DFT results

Calculations on Mn3Te4 in Fd-3m with r2SCAN meta-GGA yield a volume of 28.4 Å3/atom.
With r2SCAN+rVV10, we obtain for Ag3ScZrTe5 in C2/m a volume of 28.5 Å3/atom.
Calculations on ZnGaSi2P4 in C2 with r2SCAN+rVV10 yield a volume of 18.9 Å3/atom.
Calculations on LaSc2NbS6 in P21/c with r2SCAN+rVV10 yield a volume of 21.3 Å3/atom.
With r2SCAN+rVV10, we obtain for InHfSbS5 in P21/m a volume of 23.6 Å3/atom.
Calculations on Cs4SnTe4 in I-42m with r2SCAN+rVV10 yield a volume of 70.9 Å3/atom.
With r2SCAN meta-GGA, we obtain for Ba2La2NbAs5 in Pmc21 a volume of 30.9 Å3/atom.
Calculations on Ti2CuSn in Cmmm with r2SCAN meta-GGA yield a volume of 16.8 Å3/atom.
Calculations on Sn2NbSiS6 in P-1 with r2SCAN+rVV10 yield a volume of 24.4 Å3/atom.
Calculations on MnTaN2 in Cm with r2SCAN meta-GGA yield a volume of 10.3 Å3/atom.
Calculations on fluorite-type MgF2 with r2SCAN meta-GGA yield a volume of 9.9 Å3/atom. In experiments on MgF2 (P42/mnm), the volume is 10.73 Å³/atom (diffraction).
With r2SCAN meta-GGA, we obtain for CuZn3O3 in P4/nmm a volume of 11.6 Å3/atom.